Calculated properties

Task: estimate the r2SCAN+rVV10 result for NbReO<sub>6</sub> (P2<sub>1</sub>).
Answer: average volume per atom 13.4 Å3/atom

Q: What does r2SCAN meta-GGA give for In<sub>14</sub>Ge<sub>6</sub>SeS<sub>28</sub> (P-1)?
A: The average volume per atom is 23.1 Å3/atom.

Task: estimate the HSE06 hybrid DFT result for Pb15PdS32 (I4).
Answer: average volume per atom 24.0 Å3/atom

Q: What does r2SCAN meta-GGA give for Pt<sub>3</sub>B (Cm)?
A: The average volume per atom is 13.6 Å3/atom.

Task: estimate the r2SCAN meta-GGA result for BaNiCu4 (P-6m2).
Answer: average volume per atom 16.1 Å3/atom

Task: estimate the r2SCAN meta-GGA result for NaTh2(AsO4)3 (Cc).
Answer: average volume per atom 14.4 Å3/atom

Q: What does r2SCAN meta-GGA give for Y2AlIrW2O12 (P21)?
A: The average volume per atom is 11.4 Å3/atom.

Task: estimate the r2SCAN+rVV10 result for Mg<sub>29</sub>In<sub>2</sub>Te<sub>32</sub> (P-42m).
Answer: average volume per atom 33.8 Å3/atom

Q: What does r2SCAN meta-GGA give for MgAl2SnO6 (R3)?
A: The average volume per atom is 9.8 Å3/atom.

Task: estimate the r2SCAN+D4 result for HfMo<sub>6</sub>S<sub>14</sub>I<sub>4</sub>Br<sub>2</sub>Cl<sub>6</sub> (C2).
Answer: average volume per atom 26.8 Å3/atom

Task: estimate the HSE06 hybrid DFT result for Na<sub>2</sub>SiO<sub>3</sub> (sodium metasilicate) (Cmc2<sub>1</sub>).
Answer: average volume per atom 12.9 Å3/atom
Measurements on it find a volume of 12.58 Å³/atom (diffraction).

Q: What does r2SCAN+D4 give for SbSiTe3 (#148)?
A: The average volume per atom is 32.8 Å3/atom.